formula & space group & case & theory & remark & result & experimental value \\
\hline
WMoS$_2$Te$_2$ & P3m1, no. 156 & - & PBE+D3(BJ) & - & lattice constant a 3.319 Å; lattice constant c 12.80 Å; density 8.146 g/cm³; mean distance to the nearest neighbour 2.519 Å; mean distance from S to its 3 nearest neighbours 2.421 Å & - \\
Na2Zn3Te4 & P-43m & - & LDA & - & lattice constant a 6.339 Å; density 4.905 g/cm³; mean distance to the nearest neighbour 2.730 Å; mean distance from Na to its 4 nearest neighbours 2.745 Å & - \\
WTe2 & - & sheet, two layers, parallel, Te over W & rev-vdW-DF2 & - & lattice constant a 3.537 Å; mean distance to the nearest neighbour 2.735 Å; height between the outermost atoms 10.74 Å; spacing of the two layers' centres 7.105 Å & - \\
ordered CdS$_{0.5}$Se$_{0.5}$ & C2/m, no. 12 & - & PBE & - & lattice constant a 13.19 Å; lattice constant b 3.967 Å; lattice constant c 6.933 Å; density 6.257 g/cm³; mean distance to the nearest neighbour 2.685 Å; β of the conventional cell 100.6 ° & - \\
VTeSe & - & isolated sheet, bilayer, 0° twist, Se at the hollow site & PBE+D3(BJ) & - & lattice constant a 3.418 Å; mean distance to the nearest neighbour 2.553 Å; height between the outermost atoms 9.765 Å; spacing of the two layers' centres 6.420 Å & - \\
ordered Hf$_{0.5}$Zr$_{0.5}$O$_2$ & Pc, no. 7 & - & PBE & - & lattice constant a 5.171 Å; lattice constant b 5.223 Å; lattice constant c 5.352 Å; density 7.777 g/cm³; mean distance to the nearest neighbour 2.091 Å; β of the conventional cell 99.70 ° & - \\
ScIn2GaN4 & R-3m & - & PBEsol & - & lattice constant a 3.195 Å; lattice constant c 31.02 Å; density 7.274 g/cm³; mean distance to the nearest neighbour 2.226 Å; mean distance from In to its 6 nearest neighbours 2.306 Å & - \\
C15 HfNi$_2$ & - & - & PBE & - & lattice constant a 6.923 Å; density 11.85 g/cm³; mean distance to the nearest neighbour 2.588 Å; mean distance from Ni to its 6 nearest neighbours 2.447 Å & a = 6.906 Å (diffraction) \\
ordered In$_{0.5}$Ga$_{0.5}$S & - & isolated sheet, bilayer, 0° twist, S at the hollow site & PBE+D3(BJ) & - & lattice constant a 3.720 Å; mean distance to the nearest neighbour 2.442 Å; height between the outermost atoms 12.84 Å; spacing of the two layers' centres 7.897 Å & - \\
SrNaIn2 & Fm-3m & - & r2SCAN & - & lattice constant a 7.809 Å; density 4.745 g/cm³; mean distance to the nearest neighbour 3.381 Å; mean distance from In to its 8 nearest neighbours 3.381 Å & - \\
Bi$_2$SeTe$_2$ & - & isolated sheet, bilayer, 0° twist, Te atop Bi & rev-vdW-DF2 & - & lattice constant a 4.313 Å; mean distance to the nearest neighbour 3.036 Å; height between the outermost atoms 17.88 Å; spacing of the two layers' centres 10.43 Å & - \\
NiClBr & - & isolated sheet, bilayer, 0° twist, Cl atop Ni & PBE+D3(BJ) & doubtful & lattice constant a 3.549 Å; mean distance to the nearest neighbour 2.445 Å; height between the outermost atoms 8.652 Å; spacing of the two layers' centres 5.923 Å & - \\
W$_3$Re & P2/m, no. 10 & - & PBEsol & - & lattice constant a 2.720 Å; lattice constant b 4.435 Å; lattice constant c 5.192 Å; density 19.87 g/cm³; mean distance to the nearest neighbour 2.707 Å; β of the conventional cell 100.1 ° & - \\
In2PAs & P-4m2 & - & r2SCAN & - & lattice constant a 4.249 Å; lattice constant c 6.001 Å; density 5.142 g/cm³; mean distance to the nearest neighbour 2.588 Å; mean distance from In to its 4 nearest neighbours 2.601 Å & - \\
carbon & - & isolated sheet, parallel-stacked bilayer, C on top of C & rev-vdW-DF2 & - & lattice constant a 2.468 Å; mean distance to the nearest neighbour 1.425 Å; height between the outermost atoms 3.500 Å; spacing of the two layers' centres 3.500 Å & - \\
lead iodide & - & isolated sheet & r2SCAN+D3(BJ) & - & lattice constant a 4.581 Å; mean distance to the nearest neighbour 3.246 Å; height between the outermost atoms 3.765 Å & - \\
BiSbSTe$_2$ & - & isolated sheet, parallel-stacked bilayer, Te on top of Te & PBE+D3(BJ) & - & lattice constant a 4.169 Å; mean distance to the nearest neighbour 2.961 Å; height between the outermost atoms 17.74 Å; spacing of the two layers' centres 10.76 Å & - \\
Ta2SiS2 & - & sheet, two layers, turned 180°, S over S & PBE+D3(BJ) & - & lattice constant a 3.502 Å; mean distance to the nearest neighbour 2.504 Å; height between the outermost atoms 15.12 Å; spacing of the two layers' centres 9.204 Å & - \\
FePtPdNi & Pmmm & - & PBE & - & lattice constant a 3.671 Å; lattice constant b 3.847 Å; lattice constant c 3.872 Å; density 12.63 g/cm³; mean distance to the nearest neighbour 2.659 Å; mean distance from Fe to its 12 nearest neighbours 2.685 Å & - \\
ordered InP$_{0.5}$Sb$_{0.5}$ & P$\bar{4}$m2, no. 115 & - & PBE & - & lattice constant a 4.450 Å; lattice constant c 6.308 Å; density 5.083 g/cm³; mean distance to the nearest neighbour 2.685 Å; mean distance from Sb to its 4 nearest neighbours 2.822 Å & - \\
Fe$_2$PdNi & P4/mmm, no. 123 & - & PBEsol & - & lattice constant a 3.619 Å; lattice constant c 3.676 Å; density 9.547 g/cm³; mean distance to the nearest neighbour 2.559 Å; mean distance from Pd to its 12 nearest neighbours 2.572 Å & - \\
ordered GaSe$_{0.5}$S$_{0.5}$ & - & isolated sheet, bilayer, one layer rotated by 180°, Se directly above Ga & PBE+D3(BJ) & - & lattice constant a 3.692 Å; mean distance to the nearest neighbour 2.419 Å; height between the outermost atoms 12.63 Å; spacing of the two layers' centres 7.879 Å & - \\
Ge$_2$P$_2$Te & - & isolated sheet & PBE+D3(BJ) & - & lattice constant a 3.607 Å; mean distance to the nearest neighbour 2.428 Å; height between the outermost atoms 7.708 Å & - \\
MnNiAs & Pmm2, no. 25 & - & PBEsol & - & lattice constant a 3.545 Å; lattice constant b 3.608 Å; lattice constant c 5.923 Å; density 8.264 g/cm³; mean distance to the nearest neighbour 2.344 Å; mean distance from Mn to its 9 nearest neighbours 2.537 Å & - \\